First-principles data

[MACE-MPA-0 (machine-learned potential)] CdSc₂O₄ (cadmium scandium oxide) (Fd3̄m, No. 227), cell parameters taken from CdGa₂O₄ (remark: without LO-TO splitting): top zone-centre optical mode = 719 cm-1
[SevenNet-0+D3(BJ) (machine-learned potential)] Hg4SeTe3 (P-43m), -3.6% uniaxial strain along [111] (remark: without LO-TO splitting): top zone-centre optical mode = 163 cm-1
[AM05] intermetallic CuMg (Pm3̄m, No. 221), shear strain of +2.25% between the [001] and [110] directions (remark: without LO-TO splitting): top zone-centre optical mode = 255 cm-1
[PET-OMat-S (machine-learned potential)] intermetallic Ta₂CuAl (Pmmm, No. 47) (remark: without LO-TO splitting): top zone-centre optical mode = 337 cm-1
[DFT (PBEsol)] CdS (cadmium sulphide) (P6₃mc, No. 186) (remark: without LO-TO splitting): top zone-centre optical mode = 297 cm-1; vs measured: CdS (F-43m): highest zone-centre phonon 246 cm⁻¹ (film, 4.1 nm, 100 K, in situ resonant Raman)
[PET-OMat-S (machine-learned potential)] intermetallic Pd₂CuSn (P6̄m2, No. 187) (remark: without LO-TO splitting): top zone-centre optical mode = 206 cm-1
[PET-OMat-S (machine-learned potential)] InAlAsSb (Pmm2, No. 25), cell parameters taken from GaAlAsSb (remark: without LO-TO splitting): top zone-centre optical mode = 348 cm-1
[PBE+D3(BJ)] Li2AuGe (F-43m) (remark: without LO-TO splitting): top zone-centre optical mode = 393 cm-1
[PBE+D3] monoclinic indium monoselenide (C2/m, No. 12), +2.25% (010) biaxial strain (remark: doubtful: it relaxed to a cell whose proportions differ from the given one's by over 8%; without LO-TO splitting): top zone-centre optical mode = 207 cm-1; vs measured: unstrained InSe (γ (3R), R3m): highest zone-centre phonon 225 cm⁻¹ (single crystal, A1 nonpolar mode, Raman scattering)
[DFT (PBEsol)] Sr₂TiPbO₆ (strontium titanium lead oxide) (Fm3̄m, No. 225) (remark: without LO-TO splitting): top zone-centre optical mode = 793 cm-1
[PBE+D3] Sb2Se2Te (R-3m), +3% biaxial strain in the (0001) plane, other dimensions held (remark: without LO-TO splitting): top zone-centre optical mode = 175 cm-1
[PET-MAD-S 1.6+D3(BJ) (machine-learned potential)] 1T-tin diselenide (P3̄m1, No. 164) (remark: without LO-TO splitting): top zone-centre optical mode = 252 cm-1
[RPBE] GeSiO4 (F-43m) (remark: without LO-TO splitting): top zone-centre optical mode = 1089 cm-1
[SevenNet-l3i5 (machine-learned potential)] Sc6AlN7 (C2/m) (remark: without LO-TO splitting): top zone-centre optical mode = 667 cm-1
[MACE-MPA-0 (machine-learned potential)] intermetallic Mo₃Pd (Pm3̄m, No. 221) (remark: without LO-TO splitting): top zone-centre optical mode = 201 cm-1
[DFT (PBEsol)] SiGe (P3m1, No. 156), +2% (101̄0) biaxial strain (remark: without LO-TO splitting): top zone-centre optical mode = 467 cm-1; vs measured: Si0.5Ge0.5 (diamond-type random alloy, Fd-3m): highest zone-centre phonon 490 cm⁻¹ (film, 300 K, Raman scattering)
[PET-OMat-S (machine-learned potential)] Ni₄Cd₃Ge₃ (nickel cadmium germanide) (P2/m, No. 10) (remark: without LO-TO splitting): top zone-centre optical mode = 289 cm-1
[DFT (PBEsol)] CdZnS₂ (cadmium zinc sulfide) (P4̄m2, No. 115), +2.25% (001) biaxial strain (remark: without LO-TO splitting): top zone-centre optical mode = 295 cm-1
[PET-OMAD-S (machine-learned potential)] In3AlAsSb3 (Pmm2) (remark: without LO-TO splitting): top zone-centre optical mode = 310 cm-1
[MACE-MPA-0 (machine-learned potential)] ScYAlN₃ (scandium yttrium aluminum nitride) (P3m1, No. 156) (remark: without LO-TO splitting): top zone-centre optical mode = 649 cm-1
[DFT (PBEsol)] intermetallic SrTl (Pm3̄m, No. 221), +1.2% (001) biaxial strain (remark: without LO-TO splitting): top zone-centre optical mode = 90 cm-1
[DFT (PBE)] Sr (strontium) (P6₃/mmc, No. 194) (remark: without LO-TO splitting): top zone-centre optical mode = 91 cm-1
[PET-MAD-S 1.6 (machine-learned potential)] TiHfSiN (R3m, No. 160) (remark: without LO-TO splitting): top zone-centre optical mode = 558 cm-1
[PET-MAD-S 1.6 (machine-learned potential)] WMoN2 (P3m1) (remark: without LO-TO splitting): top zone-centre optical mode = 726 cm-1